Simulation summary

Fe2GeO4 (space group Fd-3m); optB88-vdW; lattice constant a 8.425 Å; vs expt.: a = 8.411 Å (spinel)
Cr2Ba3O8 (space group R-3m); LDA; net moment 0.15 μB/atom
B1 BaSe; revPBE; isotropic shear modulus 20.0 GPa; isotropic Young's modulus 49.9 GPa; isotropic Poisson's ratio 0.246; elastic constant C11 70.8 GPa; elastic constant C12 13.8 GPa; elastic constant C13 13.8 GPa
B2 RhGd; PBEsol; longitudinal speed of sound 3.73 km/s; transverse speed of sound 1.56 km/s; Debye temperature 194 K; vs expt.: Debye temperature = 198 K (CsCl type, polycrystal, calorimetric, heat pulse calorimetry)
stannite-type SnCoCu2S4; optB88-vdW (remark: in its own antiferromagnetic order); net moment 0.00 μB/atom
CsGdHgSe3 (space group Cmcm), on the r2SCAN+rVV10 structure; CAM-B3LYP; calculated least direct gap 4.86 eV; vs expt.: band gap = 2.54 eV (orthorhombic, single crystal, (010) face)
alpha-Mn2O3 (space group Pbca); HSEsol; calculated band gap 2.21 eV; vs expt.: Mn2O3 (ζ, perovskite, P-1): band gap = 0.45 eV (direct)
TiOCl (space group Pmmn); optB86b-vdW; isotropic shear modulus 31.5 GPa; isotropic Young's modulus 75.2 GPa; isotropic Poisson's ratio 0.194; elastic constant C11 150 GPa; elastic constant C12 4.3 GPa; elastic constant C13 16.5 GPa
alpha-Al3Y; revPBE; energy of formation -0.43 eV/atom; vs expt.: formation enthalpy = -185.6 kJ/mol (Calvet calorimetry)
rock-salt CaTe (space group Fm-3m); optB88-vdW; elastic constant C33 91.9 GPa; elastic constant C44 19.5 GPa; elastic constant C66 19.5 GPa
pyrochlore Hf2La2O7; r²SCAN+D4; lattice constant a 10.753 Å; vs expt.: a = 10.77 Å (pyrochlore)
CuLaOSe (space group P4/nmm); r²SCAN0; volume 18.2 Å³/atom; vs expt.: volume = 18.19 Å³/atom (diffraction)
Bi12GeO20 (space group I23), at the r²SCAN equilibrium geometry; QSGW; calculated least direct gap 5.13 eV
C15 Co2Nb; BEEF-vdW, with its ensemble's spread; energy of formation -0.10 eV/atom; vs expt.: formation enthalpy = -13.7 kcal/mol (298 K)
rock-salt YbP; optB86b-vdW; elastic constant C33 183 GPa; elastic constant C44 25.4 GPa; elastic constant C66 25.4 GPa; vs expt.: C44 = 62 GPa (NaCl structure, single crystal, Brillouin scattering)
In2Li2GeSe6 (space group Cc), at the r2SCAN+rVV10 geometry; evGW0; calculated band gap 2.87 eV; vs expt.: band gap = 2.3 eV (powder)